Calculated properties

Fe$_2$AsPSe$_2$ [P2$_1$] by DFT-r2SCAN -> computed E$_g$ 0.40 eV
Ca3Pd2 [R-3], La substituting for Ca (14-fold site), 1 in 18 by r2SCAN+SOC -> N(E) within ~0.4 eV of E$_F$ 0.423 states/eV per atom
PbCd$_3$S$_4$ [Cm] by DFT-PBEsol -> Debye temperature (elastic) 170.7 K
monoclinic Sc$_2$O$_3$, gold substitutional on scandium (AuSc) (site 2 of 3), 1 in every 12 substituted by SevenNet-l3i5 (machine-learned potential) -> substitutional energy 9.13 eV
Y2C, (001) film, about 8 Å thick by MS0 -> N(E) within ~0.2 eV of E$_F$ 0.498 states/eV per atom
HfO2 [Pca21], H substituting for O (4-fold site), 1 in 16 by DFT-PBEsol -> computed widest DOS gap near the Fermi level E$_F$ 3.371 eV, computed gap between the highest occupied and lowest unoccupied levels 0.081 eV [lab value: undoped HfO2 (P21/c): band gap 5.9 eV]
Mg$_5$Au$_4$Ge [P4/mmm], neutral vacant magnesium site (VMg) (site 3 of 3), 40-atom simulation cell by DFT-r2SCAN -> N(E) within ~0.4 eV of E$_F$ 0.264 states/eV per atom
CuCo2As2O8 [P-1], Sb substituting for As, 1 in 8 by DFT-HSE06 (remark: doubtful) -> computed widest DOS gap near the Fermi level E$_F$ 2.666 eV
ordered HfGe$_{0.5}$Si$_{0.5}$O$_4$ [Cmmm], neutral oxygen self-interstitial ($\mathrm{O_{i}}$), 24-atom supercell, referenced to the pure elements by MACE-MPA-0 (machine-learned potential) -> formation energy E$_f$ 1.43 eV
Cs$_2$AlH$_4$F [P4/mmm] by DFT-HSE06 -> density 3.236 g/cm³, avg. NN distance r$_{NN}$ 2.091 angstrom, lattice parameter along the a axis 6.408 angstrom, c lattice constant 3.947 angstrom, mean shortest distance from F to any other atom 1.973 angstrom, mean shortest distance from H to any other atom 1.730 angstrom
ZrNiZn$_3$ [P$\bar{1}$], aluminum substitutional on zinc (AlZn) (6-fold site), 1 in every 18 substituted by DFT-PBEsol -> substitutional energy -0.42 eV
Zr6AuAg [I4/mmm], (100) surface, 11.2 Å film by DFT-HSE06 -> computed E$_g$ 0.00 eV
Ca$_2$Rh$_3$Pt [R$\bar{3}$m], magnesium substitutional on calcium (MgCa), 1 in every 8 substituted by PET-OMat-S (machine-learned potential) -> substitutional energy 0.71 eV
Sr8ZnBi5 [I-4], neutral Bi interstitial, 28-atom cell, from the pure elements by DFT-PBEsol (remark: doubtful: a label or description may not fit the structure that was computed) -> formation energy E$_f$ -1.91 eV
Au$_7$GaSn$_2$Sb$_2$ [I4/mmm], neutral tin on the gold site (SnAu) (6-fold site), 24-atom supercell, referenced to the pure elements by r2SCAN+SOC (remark: doubtful: it includes the strain energy of another functional's geometry) -> formation energy E$_f$ 0.60 eV
Au$_2$CuSn$_4$(110) slab [C2/m], 3.9 Å slab by DFT-r2SCAN -> avg. NN distance r$_{NN}$ 2.606 angstrom, film thickness t from the outermost nuclear positions 2.885 angstrom, shortest interatomic contact 2.501 angstrom
PtAuAg$_2$ [R$\bar{3}$m] by PET-OMat-S (machine-learned potential) -> elastic stiffness constant C$_{44}$ 23.57 GPa, Voigt-Reuss-Hill Poisson ratio ν$_{VRH}$ 0.378, v$_L$ (polycrystal) 3.492 km/s, S-wave velocity of the polycrystalline material 1.545 km/s, Debye temperature (elastic) 201.7 K
NbSe$_4$(100) slab [P4/mcc], 11.8 Å slab by DFT-HSE06 -> N(E) within ~0.2 eV of E$_F$ 0.327 states/eV per atom
cation-ordered rocksalt Li$_3$NbO$_4$, gallium substitutional on niobium (GaNb), 1 in every 4 substituted by WC (remark: doubtful: it includes the strain energy of another functional's geometry) -> substitutional energy 8.28 eV
BaMgAu$_2$Zn$_2$ [P$\bar{3}$m1] by DFT-r2SCAN -> atomic volume 22.5 A^3/atom
Ta$_{11}$TiSn$_2$Pb$_2$ [C2] by DFT-r2SCAN -> density 14.86 g/cm³, avg. NN distance r$_{NN}$ 2.725 angstrom, lattice parameter along the a axis 12.96 angstrom, unit-cell parameter b 7.505 angstrom, c lattice constant 7.541 angstrom, cell angle beta (conventional cell) 124.9 deg
ZrCd(110) slab [P4/nmm], 4.3 Å slab by DFT-HSE06 -> computed E$_g$ 0.00 eV
BaNi$_3$(11$\bar{2}$0) slab [R$\bar{3}$m], 4.1 Å slab by DFT-HSE06 (remark: doubtful: it includes the strain energy of another functional's geometry) -> E$_{surf}$ 0.62 J/m²
Sc4Ir3Ag [R-3m], (11-20) surface, 9.1 Å film by PET-OMat-S (machine-learned potential) -> E$_{surf}$ 1.36 J/m²
LiIrGa2 [Fm-3m], Si substituting for Ga, 1 in 16 by PET-OMAD-S (machine-learned potential) -> substitutional energy -0.20 eV
ScFeAl$_2$(110) slab [P4/mmm], 6.2 Å slab by DFT-PBEsol -> E$_{surf}$ 1.74 J/m²
Ir$_2$In$_5$(001) slab [C2/c], 11.4 Å slab by DFT-r2SCAN -> WF 4.12 eV
Ba$_2$MgO$_3$ [C2/c], arsenic substitutional on oxygen (AsO) (site 1 of 4), 1 in every 12 substituted by DFT-r2SCAN -> substitutional energy 5.88 eV
PdSO4 [C2/c], V substituting for S, 1 in 8 by DFT-PBEsol -> cell spin magnetic moment 0.964 μ_B, maximum site-projected spin moment 0.105 μ_B
Ti3In [Pm-3m], Au substituting for In, 1 in 8 by DFT-PBEsol -> substitutional energy -0.49 eV
Mn5FeCo4 [P4/mmm] by DFT-PBEsol -> formation energy from the elements 0.04 eV per atom
Ti$_3$Mo$_3$Al$_2$(10$\bar{1}$0) slab [R32], 10.2 Å slab by HISS (remark: doubtful: it includes the strain energy of another functional's geometry) -> E$_{surf}$ 2.48 J/m²